Computed values

Compound, System, Method, Volume [Å³/atom], measured
high quartz (silicon(IV) oxide), [1-100] axis strained uniaxially by -0.75%, PET-OMat-S (machine-learned potential), 14.0, unstrained SiO2 (P6222): volume 13.23 Å³/atom (diffraction)